Computed values

Crystal	Symmetry	System	Functional	Result	observed
CoNi	P4/nmm	4 + 4 superlattice	DFT (LDA)	density of states within about 0.4 eV of the Fermi energy 1.364 states/eV per atom; spin polarisation near the Fermi level -44.59 %; maximum spin magnetic moment on a single atom 1.541 Bohr magnetons	CoNi (alloy, Fm-3m): ordered moment 1.8 μB (for Co, neutron diffuse scattering)
Hf4Cr2ZnCd	No. 47	(2+2) SL	DFT-r2SCAN	formation enthalpy 0.05 eV per atom	-
CuInSeS	Pmm2	3 + 3 superlattice	DFT-PBEsol	bulk modulus K 69 GPa	-
TaMo3	Fm-3m	-	AM05	density of states within about 0.4 eV of the Fermi energy 0.506 states/eV per atom	-